r2SCAN predicts that SrMg₄AgIn₂ in R3̄m has a volume of 24.7 Å³ per atom. r2SCAN predicts that Ta₂O₂(SO₄)₃ in Pna2₁ has a volume of 13.3 Å³ per atom. r2SCAN+rVV10 gives C5H4CuN2O4 in P21/c a volume of 9.9 Å³ per atom. r2SCAN predicts that Bi₂Mo₃O₁₂ in C2/c has a volume of 14.4 Å³ per atom. When Bi2Mo3O12 (P21/c) is measured, the volume is 14.13 Å³/atom (296 K, diffraction). r2SCAN+rVV10 predicts that GdInTeSe in R3m has a volume of 31.1 Å³ per atom. r2SCAN gives KAlAs₂O₇ in P1̄ a volume of 13.4 Å³ per atom. Experiment gives KAlAs2O7 (P-1) a volume of 13.33 Å³/atom (293 K, diffraction). r2SCAN predicts that BaCa₂Mg₂ in P4/mbm has a volume of 36.5 Å³ per atom. r2SCAN gives Ce3Am2O10 in C2/m a volume of 13.3 Å³ per atom. r2SCAN+rVV10 gives ScTe in P4/nmm a volume of 25.1 Å³ per atom. Experimentally, ScTe (P63/mmc) has a volume of 24.71 Å³/atom (293 K, diffraction). r2SCAN gives Sr2CuZn6Al in R-3m a volume of 20.5 Å³ per atom. r2SCAN gives Ba3Ag4Ge4 in Immm a volume of 26.1 Å³ per atom. r2SCAN predicts that ussingite (Na₂AlSi₃O₈(OH)) has a volume of 12.4 Å³ per atom. In the lab, it shows a volume of 12.48 Å³/atom (diffraction). r2SCAN gives Sc₃PdC₄ in Immm a volume of 11.8 Å³ per atom. r2SCAN gives Ba₃Lu₂Zn₅O₁₁ in F4̄3m a volume of 14.5 Å³ per atom. Experiment gives Ba3Lu2Zn5O11 (F-43m) a volume of 14.49 Å³/atom (diffraction). r2SCAN predicts that NiPt₃ in P6̄m2 has a volume of 14.5 Å³ per atom. r2SCAN predicts that NiCuZnGa in F4̄3m has a volume of 12.2 Å³ per atom. r2SCAN predicts that La2Au2Sn in P4/mbm has a volume of 26.7 Å³ per atom. r2SCAN gives LaMnAgSi₂ in I4̄m2 a volume of 19.3 Å³ per atom. r2SCAN gives MnNb₂Te₄ in C2/m a volume of 25.0 Å³ per atom. r2SCAN+rVV10 gives Na₃LiU₂Te₆ in C2/m a volume of 31.0 Å³ per atom. r2SCAN gives MgZr₆In in P4/mmm a volume of 22.4 Å³ per atom. r2SCAN gives MgPd₂Ga in Cmcm a volume of 15.0 Å³ per atom. r2SCAN gives Zr₂AuZn in P4/mmm a volume of 19.0 Å³ per atom. r2SCAN+U+rVV10 predicts that Ca₂PbFeCl₈ in P2/m has a volume of 26.6 Å³ per atom.